First-principles data

InTe (Fm-3m) by GGA-PBE => volume 31.1 Å³ per atom [observed: volume = 29.22 Å³/atom (diffraction)]
orthorhombic As2SiO5 (Cmc21, #36) by LDA => volume 12.0 Å³ per atom
tetragonal Ba2CaCl6 (I4/mmm, #139) by PET-MAD-S 1.6 (machine-learned potential) (remark: without LO-TO splitting) => top optical phonon 346 cm⁻¹
orthorhombic ordered Mg0.25Zn0.75O (Pmn21, #31) by HSEsol => computed band gap 2.72 eV [observed: Mg0.25Zn0.75O (alloy, P63mc): band gap = 3.83 eV (film, optical absorption)]
rhombohedral YLuSe2F2 (R-3m, #166), (0001) biaxial strain, ε = +1.6% by HSE06@PBE => computed smallest direct gap 3.989 eV
Cu3Pt (Fm-3m) by GGA-PBE => computed band gap 0.00 eV [observed: Cu3Pt (disordered fcc (A1), Fm-3m): band gap = 0 eV (metallic, no gap)]
Pt2Si (P-62m), +1.2% uniaxial strain along [0001] by PET-OMat-S (machine-learned potential) => volume 14.9 Å³ per atom [observed: unstrained Pt2Si (I4/mmm): volume = 15.49 Å³/atom (diffraction)]
monoclinic In2GeSiO7 (Cm, #8), (001) biaxial strain, ε = +1.5% by GW (G0W0 from PBE) => computed band gap 4.18 eV
orthorhombic Al2B2N3P (Pmm2, #25) by rev-vdW-DF2 => mean electron mass 0.47 electron masses
enargite-type Cu3PSe4, (100) biaxial strain, ε = -0.5% by r²SCAN => lattice constant a 7.709 Å, lattice constant b 6.634 Å, lattice constant c 6.343 Å, density 5.503 g/cm³, mean distance to the nearest neighbour 2.310 Å, shortest distance from Se to its first shell of neighbours 2.255 Å [observed: Cu3PSe4 (Pmn21): a = 7.685, b = 6.656, c = 6.377 Å (diffraction, on the paper's own axes)]
trigonal W3TaS4Se4 (P3m1, #156), (0001) biaxial strain, ε = +1.6% by LAK => density of states within about 0.4 eV of the Fermi level 0.180 states/eV per atom
MnFe (Pm-3m), +1.5% uniaxial strain along [111] by WC => net moment 1.51 μB per atom
1T-NbTe2 (P-3m1, #164), strained +2.25% in shear between [1-100] and [0001] by r²SCAN => density of states within about 0.2 eV of the Fermi level 0.606 states/eV per atom, mean Fermi velocity 4.864 10⁵ m/s
WMo2ReS8 (Pmm2), -0.75% uniaxial strain along [001] by GFN1-xTB (tight binding) (remark: doubtful: it relaxed to a cell whose proportions differ from the given one's by over 8%) => density of states within about 0.4 eV of the Fermi level 0.212 states/eV per atom, energy relative to the unstrained cell 0.395 meV/atom, uniaxial stress, positive in tension -0.858 GPa
zinc-blende Si0.5Ge0.5 by HSE06@PBE => computed smallest direct gap 2.469 eV
Ta2Si (I4/mcm), +1% biaxial strain in the (100) plane by MACE-MPA-0 (machine-learned potential) (remark: without LO-TO splitting) => top optical phonon 369 cm⁻¹
Pb3MgS4 (R-3m) by r²SCAN (remark: doubtful: it includes the strain energy of another functional's geometry) => energy of formation -0.87 eV per atom
MgZn5O6 (Cm), +0.8% biaxial strain in the (001) plane by LDA => volume 11.6 Å³ per atom
monoclinic MnSbS2Br (C2/m, #12), FM ordering by r²SCAN => largest spin moment on one atom 4.443 μB
Na5H7Se4O18 (P-1) by r²SCAN => longest distance from Na to its first shell of neighbours 2.924 Å
trigonal InAlPAs (P3m1, #156) by GW (G0W0 from PBE) => computed smallest direct gap 1.964 eV
tetragonal Ba2ZrTiO6 (P4mm, #99), (001) biaxial strain, ε = +2% by PET-OMAD-S (machine-learned potential) => volume 14.1 Å³ per atom
rhombohedral Tl3AsSe3 (R3m, #160), external pressure of 2 GPa by GGA-PBE => computed band gap 0.40 eV [observed: Tl3AsSe3 (R3m) at ambient pressure: band gap = 1.3 eV]
monoclinic Hf2ZrWC4 (C2/m, #12), (100) biaxial strain, ε = -0.5% by GGA-PBE => computed band gap 0.00 eV
tetragonal HfGeO4 (P-4m2, #115), at the lattice parameters of HfTiO4 by GGA-PBEsol (remark: without LO-TO splitting) => top optical phonon 721 cm⁻¹
tetragonal SrPbSn2O6 (P4/mmm, #123) by TPSS => computed smallest direct gap 2.629 eV
orthorhombic CaMnSnO4 (Imma, #74) by LDA => energy of formation -2.29 eV per atom
WMoS3Se (P3m1), +3% biaxial strain in the (0001) plane by MACE-MPA-0+D3(BJ) (machine-learned potential) => volume 19.2 Å³ per atom
rhombohedral ordered HgS0.5Te0.5 (R-3m, #166), external pressure of 3 GPa by GGA-PBE => density of states within about 0.2 eV of the Fermi level 0.502 states/eV per atom, mean Fermi velocity 6.216 10⁵ m/s
ZrNbC2 (R-3m) by MACE-MPA-0 (machine-learned potential) => volume 12.2 Å³ per atom
LiNbO3-type ZnGeO3, (10-10) biaxial strain, ε = -1% by GGA-PBE => mean electron mass 0.21 electron masses
tetragonal BaO (P4/nmm, #129), at the lattice parameters of PbO by HSE06 => computed smallest direct gap 3.907 eV [observed: unstrained BaO (NaCl type, Fm-3m): smallest direct gap = 3.98 eV (single crystal, 2 K, direct gap at X point)]